Task: estimate the r²SCAN result for Ca3Pr3Th2Zn4 (P4/mmm).
Answer: atomic volume 29.9 Å³ per atom

Q: What does r²SCAN give for Al2Si2O7 (P21/c)?
A: The atomic volume is 10.4 Å³ per atom.

Task: estimate the r²SCAN result for RaSr2PbTe4 (Pmmm).
Answer: atomic volume 39.7 Å³ per atom

Q: What does vdW-DF3-opt2 give for Cs2Cl (R-3m)?
A: The atomic volume is 60.7 Å³ per atom.

Q: What does r²SCAN+rVV10 give for Mg2InSbTe2 (R3m)?
A: The atomic volume is 32.1 Å³ per atom.

Task: estimate the r²SCAN result for NdGdO3 (Pna21).
Answer: atomic volume 15.4 Å³ per atom

Q: What does r²SCAN give for Cd4Sb4AsP3 (C2)?
A: The atomic volume is 29.7 Å³ per atom.

Q: What does r²SCAN+rVV10 give for GeTe (P213)?
A: The atomic volume is 26.5 Å³ per atom.
In the lab, GeTe (Fm-3m) shows a volume of 27.16 Å³/atom (diffraction).